1. AgBiTe2 in No. 154: HSEsol mean atomic volume 28.5 Å^3/atom; vs observed: AgBiTe2 (P-3m1): volume 29.89 Å³/atom (diffraction)
2. SeOBr2 in No. 2: DFT-r2SCAN mean atomic volume 29.5 Å^3/atom
3. VO2 in No. 60: DFT-PBEsol mean atomic volume 9.5 Å^3/atom; vs observed: VO2 (P21/c): volume 9.79 Å³/atom (diffraction)
4. Rb5K2Te3 in No. 139: r2SCAN+rVV10 mean atomic volume 52.6 Å^3/atom